Simulation summary

Rb2SrTe2O6 [R-3, no. 148] | DFT (r2SCAN) | atomic volume: 20.5 Å3/atom
HP-Bi2O3 | r2SCAN+rVV10 | min ω_opt(Γ): 34 cm^-1 | frequency of the highest optical mode at the Γ point (LO–TO splitting included): 616 cm^-1
rock-salt SnSb | r2SCAN+rVV10 | atomic volume: 28.4 Å3/atom; vs measured: volume 28.79 Å³/atom (diffraction)
CsRb2Au5Zn2 [Amm2] | r2SCAN, from the optical spectrum | Drude plasma energy ħω_p: 2.23 eV
BAsO4 [P2/c, no. 13] | DFT (r2SCAN) (remark: without LO-TO splitting) | top zone-centre optical mode: 1128 cm^-1
NaTi3N4 [R-3m] | DFT (r2SCAN) | calculated density: 4.45 g/cm3 | energy relative to the most stable decomposition products: -40 meV/atom | N(E_F): 0.29 per eV per atom
ordered In0.5Ga0.25Al0.25P [I-42m, no. 121] | QSGW | smallest direct gap from quasiparticle self-consistent GW: 2.50 eV
TaCsSeF4 [Ama2, no. 40] | r2SCAN+rVV10 | atomic volume: 22.8 Å3/atom
Rb2W4O13 [P2] | DFT (r2SCAN) | calculated density: 6.29 g/cm3 | energy relative to the most stable decomposition products: 16 meV/atom | cohesive energy (E_coh): 6.06 eV atom⁻¹
InPbBr3 [Cmcm, no. 63] | r2SCAN, averaged at 300 K | mean hole effective mass m_h*: 1.279 m0
(NO2)H3F4 [R3] | rev-vdW-DF2 | net magnetization: 0.00 μB/atom
NbRhO4 [I4_1md, no. 109] | r2SCAN+rVV10 | lowest optic-mode frequency ω_opt,min: 113 cm^-1 | frequency of the highest optical mode at the Γ point (LO–TO splitting included): 822 cm^-1
NiSiSe [Pca21] | r2SCAN+rVV10 | net magnetization: 0.00 μB/atom
SnRhScLi [F-43m, no. 216] | DFT-PBE | calculated density: 6.67 g/cm3 | energy relative to the most stable decomposition products: -15 meV/atom | cohesive energy (E_coh): 4.40 eV atom⁻¹ | N(E_F): 0.72 per eV per atom
MnSmSbO [P4/nmm, no. 129] | r2SCAN, averaged at 300 K | mean hole effective mass m_h*: 0.51 m0
In2YbCa2H2 [I4/mmm, no. 139] | DFT-PBEsol | bulk resistivity at room temperature: 29.1 uOhm cm